{"compound": "NbB2", "space_group": "I41/amd", "method": "r2SCAN", "volume [Å³ per atom]": 9.2}
{"compound": "ScZr", "space_group": "No. 59", "method": "r2SCAN", "volume [Å³ per atom]": 24.0}
{"compound": "In3AsSe3", "space_group": "No. 156", "method": "HSE06+D3", "volume [Å³ per atom]": 26.5}
{"compound": "Ta4AsTe4", "space_group": "No. 124", "method": "r²SCAN+rVV10", "volume [Å³ per atom]": 29.8}
{"compound": "L12 ZrIr3", "space_group": "No. 221", "method": "r2SCAN", "volume [Å³ per atom]": 15.5, "measured": "volume 15.33 Å³/atom (diffraction)"}
{"compound": "SbAsO4", "space_group": "No. 14", "method": "r2SCAN", "volume [Å³ per atom]": 13.9, "measured": "SbAsO4 (P21/m): volume 14.65 Å³/atom (diffraction)"}
{"compound": "CaAlGe", "space_group": "No. 187", "method": "r²SCAN+rVV10", "volume [Å³ per atom]": 22.6}
{"compound": "HfBeB", "space_group": "No. 109", "method": "r2SCAN", "volume [Å³ per atom]": 11.2}